{"compound": "PbSiCSn", "space_group": "Cm", "system": "at 1 GPa", "method": "AM05", "average DOS within approximately ±0.4 eV of the Fermi level [states/eV per atom]": 0.322}
{"compound": "L10 NiCo", "method": "BLYP", "average DOS within approximately ±0.4 eV of the Fermi level [states/eV per atom]": 1.141, "spin polarization near the Fermi level [%]": -70.79, "highest spin moment of any atom [Bohr magnetons]": 1.608, "expt.": "NiCo (alloy, Fm-3m): ordered moment 1.8 μB (for Co, neutron diffuse scattering)"}